Task: estimate the r2SCAN meta-GGA result for CsHBr2 (I4/mcm).
Answer: elastic constant C33 14.31 GPa, elastic constant C44 4.79 GPa, Poisson's ratio (Hill average) 0.307, longitudinal speed of sound in a polycrystal 2.251 km/s, transverse speed of sound in a polycrystal 1.188 km/s and elastic Debye temperature 120.9 K

Task: estimate the DFT (PBEsol) result for Mg2TaSe3 (P-3m1).
Answer: elastic constant C33 129.1 GPa, elastic constant C44 56.37 GPa, Poisson's ratio (Hill average) 0.276, longitudinal speed of sound in a polycrystal 4.568 km/s, transverse speed of sound in a polycrystal 2.543 km/s and elastic Debye temperature 315.7 K

Task: estimate the HSE06 hybrid DFT result for intermetallic MgPd5Cd2 (I4/mmm, no. 139).
Answer: elastic constant C33 140.1 GPa, elastic constant C44 81.03 GPa, Poisson's ratio (Hill average) 0.351, longitudinal speed of sound in a polycrystal 4.245 km/s, transverse speed of sound in a polycrystal 2.033 km/s and elastic Debye temperature 269.0 K

Q: What does r2SCAN meta-GGA give for ZrN (P-62m)?
A: The elastic constant C33 is 455.3 GPa, the elastic constant C44 is 100.6 GPa and the Poisson's ratio (Hill average) is 0.366.
When ZrN (Fm-3m) is measured, the Poisson's ratio is 0.26.